Calculated properties

r2SCAN meta-GGA gives PrHfPt [No. 129] a mass density of 11.37 g/cm3, a formation energy ΔEcp relative to the most competing phases of -65 meV atom⁻¹ and a Fermi-level density of states of 0.75 per eV per atom.
HSEsol gives Ag16CdBe7Si8Te32 [No. 82] a formation energy from the elements of -0.24 eV per atom.
r²SCAN+rVV10, against HSE06's band edges predicts that Ge_Se in ordered Mg0.5Zn0.5Se [No. 31] has a donor energy level below the bottom of the conduction band of 1.98 eV, an acceptor transition level relative to the valence band maximum of 1.44 eV and a distance of the deepest charge transition level from the closer band edge of 1.44 eV.
r2SCAN meta-GGA predicts that AuScO2 [No. 194] has a volume of 13.8 Å³ per atom.
Measurements on PbAs2O6 (P-31m) find a density of 6.42 g/cm³ (288 K, specific gravity 15/15 C, crystalline salt). r²SCAN+rVV10 predicts that PbAs2O6 [No. 162] has a mass density of 6.64 g/cm3, a formation energy ΔEcp relative to the most competing phases of -75 meV atom⁻¹ and a cohesive energy Ec of 4.38 eV per atom.
In experiments on K2Ni12As7 (P-6), the volume is 13.72 Å³/atom (diffraction). DFT (PBEsol) predicts that K2Ni12As7 [No. 174] has a volume of 13.8 Å³ per atom.
an estimate of Ce³⁺'s light (r²SCAN+U ΔSCF and a learned potential's force constants) gives GdCl3 [No. 176] a Ce(III) luminescence Stokes shift (est.) of 0.25 eV and an estimated FWHM of each of the two Ce³⁺ emission bands at 300 K of 195 meV.
r²SCAN+rVV10 predicts that padmaite (BiPdSe) has a volume of 22.6 Å³ per atom.
r²SCAN+rVV10 predicts that FeGa2F9 [P-3c1] has a volume of 11.4 Å³ per atom.
r2SCAN meta-GGA predicts that dmitryivanovite (CaAl2O4) has a hole polaron level depth (ε_pol − E_VBM) of 3.14 eV and an EST (hole) of 1.37 eV.
HSE06, as a correction to r²SCAN+rVV10 predicts that a struvite-type RbMgAsO4·6H2O(110) slab has a HSE06 depth of the valence band maximum below the vacuum level of 7.77 eV and a HSE06 electron affinity of the most stable surface of 1.43 eV.
r2SCAN meta-GGA gives ZnSiAsP [No. 24] a volume of 20.1 Å³ per atom.
r2SCAN meta-GGA predicts that a Li3DyPd8Sn4(111) slab [No. 221] has a surface energy per unit area of 1.01 J m-2.
r2SCAN meta-GGA predicts that ordered CdGeAs0.5P1.5 [No. 5] has a formation energy from the elements of -0.16 eV per atom.
r²SCANh predicts that Ag8SnGe3Se4S8 [Cm] has a volume of 24.0 Å³ per atom.
the study of adsorption in HSE06 (starting from r²SCAN's structures) predicts that the (211) surface of La2PdCu3 [Pmma] has an energy of hydrogen adsorption with the Heyd–Scuseria–Ernzerhof (HSE06) functional of -0.648 eV, an adsorption energy E_ads of CO calculated with the HSE06 hybrid functional of -1.02 eV and a difference in adsorption energy (H minus CO) at the HSE06 level of 0.37 eV.
the study of adsorption in HSE06+D4 (starting from r²SCAN+rVV10's structures) predicts that a cubic AlSb(110) slab has an adsorption energy ΔE_C calculated with HSE06+D4 of 4.08 eV.
r2SCAN meta-GGA gives Hf5TiN6 [No. 12] a F adsorption energy (r2SCAN) of -2.863 eV.
DFT (PBEsol) gives Hf2VAl3 [R-3m] a total magnetic moment per atom of 0.00 μB/atom.
r²SCAN+rVV10 gives the (10-13) surface of Zr2Se [P63/mmc] a surface energy per unit area of 1.77 J m-2.
r2SCAN meta-GGA gives a K3Au4(121) slab [No. 71] an E_vac − EF of 3.03 eV.
r2SCAN meta-GGA gives a B2 ZrZn(211) slab a surface energy per unit area of 1.90 J m-2.
RPBE gives a Mo4N3(011) slab [No. 44] an E_ads(O) from RPBE of -1.78 eV.
r2SCAN meta-GGA gives MgTiF6 [No. 148] a formation energy from the elements of -3.79 eV per atom.